Cu2InAl3 (Fmm2)
functional: PET-OMat-S (machine-learned potential)
average volume per atom: 16.2 Å³ per atom

K₂Au₂GeSe₄ (Fddd), lattice fixed to that of K₂Ag₂GeSe₄
functional: HSEsol
calculated minimum direct band gap: 1.641 eV

Mg2Mn3AlSe8 (R-3m)
functional: DFT (PBEsol)
lattice constant a: 7.563 Å
c: 18.56 Å
density: 4.727 g cm⁻³
average nearest-neighbour interatomic distance: 2.543 Å
smallest first-neighbour distance of manganese: 2.550 Å
longest Mn–neighbour distance in the first coordination sphere: 2.556 Å

B1 LaS
functional: DFT (r2SCAN)
average volume per atom: 25.4 Å³ per atom
measured: volume = 24.24 Å³/atom (diffraction)

Ir3Co (Cmmm), +0.75% biaxial strain in the (001) plane
functional: DFT (PBEsol)
density of states within about 0.4 eV of the Fermi energy: 1.204 states/eV per atom
largest local spin magnetic moment μ_spin: 1.368 μB
strain-induced change in total energy: 3.242 meV per atom
⟨σ_∥⟩ (tension positive): 5.161 GPa

half-Heusler MgPtSb
functional: DFT (PBE)
density of states within about 0.2 eV of the Fermi energy: 0.430 states/eV per atom
mean magnitude of the group velocity on the Fermi surface: 7.688 10⁵ m/s
isotropic shear modulus μ (Hill approximation): 34.54 GPa
modulus of elasticity (Hill average): 91.72 GPa
elastic constant C11: 128.7 GPa
elastic constant C12: 68.81 GPa

In2GeSiO7 (Cm), +3.6% biaxial strain in the (001) plane
functional: HSE06@PBE
calculated E_gap: 3.58 eV

cubic SrTiO₃ (Pm-3m)
functional: revTPSS
isotropic shear modulus μ (Hill approximation): 117.2 GPa
modulus of elasticity (Hill average): 288.7 GPa
elastic constant C11: 344.5 GPa
elastic constant C12: 96.65 GPa
elastic constant C44: 112.9 GPa
measured: shear modulus = 117 GPa (perovskite, isotropic aggregate), Young's modulus = 285 GPa, C11 = 322 GPa (cubic perovskite, resonant ultrasound spectroscopy), C12 = 102.5 GPa (cubic, single crystal), C44 = 125 GPa (cubic perovskite, resonant ultrasound spectroscopy)

tantalum niobium selenide (TaNb₂Se₆), free-standing 2D crystal
functional: DFT (r2SCAN)
calculated E_gap: 0.00 eV

Zn₈Se₂Te₃S₃ (Pm)
functional: MACE-MPA-0 (machine-learned potential)
average volume per atom: 24.6 Å³ per atom

cubic BaTiO₃ (Pm-3m), under 3 GPa pressure
functional: DFT (PBE)
lattice constant a: 3.997 Å
density: 6.065 g cm⁻³
average nearest-neighbour interatomic distance: 2.164 Å
smallest first-neighbour distance of barium: 2.826 Å
longest Ba–neighbour distance in the first coordination sphere: 2.826 Å
relative change in volume ΔV/V_0: -1.750 %
measured: BaTiO3 (cubic perovskite, Pm-3m) at ambient pressure: a = 4.009 Å (above the Curie point); BaTiO3 (cubic, Pm-3m) at ambient pressure: density = 6.02 g/cm³

pyrochlore Y₂Hf₂O₇ (Fd-3m), [001] axis strained uniaxially by +1%
functional: DFT (r2SCAN)
average volume per atom: 13.0 Å³ per atom

rock-salt ScN (Fm-3m)
functional: DFT (PBEsol)
density of states within about 0.2 eV of the Fermi energy: 0.031 states/eV per atom
isotropic shear modulus μ (Hill approximation): 166.4 GPa
modulus of elasticity (Hill average): 396.4 GPa
elastic constant C11: 429.5 GPa
elastic constant C12: 106.4 GPa
elastic constant C44: 169.7 GPa

neodymium nickel boride (Nd₂NiB₁₀) (Pbam)
functional: DFT (PBE)
lattice constant a: 5.627 Å
length of lattice vector b: 11.23 Å
c: 4.195 Å
measured: a = 5.625, b = 11.207, c = 4.182 Å (diffraction, on the paper's own axes)

intermetallic Al₃GaBi₄ (P-43m), -0.5% (001) biaxial strain
functional: DFT (PBEsol)
strain-induced change in total energy: 0.270 meV per atom
⟨σ_∥⟩ (tension positive): -0.260 GPa

rock salt NdSe (Fm-3m)
functional: PBE+U
average volume per atom: 26.7 Å³ per atom
measured: volume = 25.40 Å³/atom (diffraction)

intermetallic TiTaAl₄ (Amm2), +2% (010) biaxial strain
functional: DFT (PBE)
longest Ta–neighbour distance in the first coordination sphere: 3.055 Å
out-of-plane strain normal to (010): -1.480 %

indium copper oxide (InCu₇O₄) (C2/m)
functional: PBE+D3(BJ)
CBM effective mass: 0.23 mₑ

CoCu (P-6m2), -1.6% biaxial strain in the (11-20) plane
functional: WC
density of states within about 0.2 eV of the Fermi energy: 0.930 states/eV per atom
mean magnitude of the group velocity on the Fermi surface: 3.403 10⁵ m/s
spin polarization near E_F: -64.24 %
largest local spin magnetic moment μ_spin: 1.611 μB

MgZn₅Se₃Te₃ (P3m1), [11-20], [0001] shear strain component = +3.38%
functional: CHGNet 0.3.0 (machine-learned potential)
strain-induced change in total energy: 0.546 meV per atom
shearing stress (τ): 0.221 GPa

scandium aluminum oxide (ScAl₃O₆) (R3)
functional: MACE-MPA-0 (machine-learned potential)
remark: without LO-TO splitting
highest optical phonon frequency at Γ: 704 1/cm

Ta (Fm-3m)
functional: DFT (PBE)
calculated E_gap: 0.00 eV
measured: Ta (Im-3m): band gap = 0 eV (a metal, no gap)

copper actinium mercury germanide (CuAc₄HgGe₂) (R-3m)
functional: PET-OMat-S (machine-learned potential)
enthalpy of formation: -0.44 eV atom⁻¹

intermetallic BaPb₃ (R-3m), [0001], [11-20] shear strain component = +1.5%
functional: DFT (r2SCAN)
average nearest-neighbour interatomic distance: 3.373 Å
smallest first-neighbour distance of barium: 3.692 Å
longest Ba–neighbour distance in the first coordination sphere: 3.787 Å

tungsten oxide (WO₃) (P4/nmm)
functional: DFT (PBEsol)
isotropic shear modulus μ (Hill approximation): 100.1 GPa
modulus of elasticity (Hill average): 255.0 GPa
total-energy difference E − E_Pm-3m: -17.02 meV per atom

indium gallium nitride (InGaN₂) (P3m1), [11-20] axis strained uniaxially by -3%
functional: PBE0@PBE
calculated E_gap: 1.86 eV
measured: In0.5Ga0.5N (alloy, wurtzite, P63mc): band gap = 1.75 eV (film, 295 K, optical absorption)

C (R-3), under 2.5 GPa pressure
functional: rSCAN
calculated E_gap: 3.56 eV
measured: C (diamond, Fd-3m): band gap = 5.47 eV (undoped)

PbCdTe₂O₆ (Pm)
functional: MACE-MPA-0 (machine-learned potential)
remark: without LO-TO splitting
highest optical phonon frequency at Γ: 703 1/cm

barium lead tin oxide (Ba₂PbSnO₆) (P4/mmm)
functional: DFT (PBE)
isotropic shear modulus μ (Hill approximation): 72.45 GPa
modulus of elasticity (Hill average): 177.8 GPa
elastic constant C11: 216.2 GPa
elastic constant C12: 57.12 GPa
elastic constant C13: 54.67 GPa
elastic constant C33: 210.9 GPa

intermetallic K₃Bi (Fm-3m), under 2 GPa pressure
functional: DFT (r2SCAN)
CBM effective mass: 0.14 mₑ

CdSe (P3221)
functional: DFT (LDA)
elastic constant C33: 88.66 GPa
elastic constant C44: 5.69 GPa

barium strontium titanium oxide (BaSrTi₂O₆) (Fm-3m)
functional: DFT (PBEsol)
remark: doubtful
direction-averaged hole mass m_h (harmonic mean): 1.114 mₑ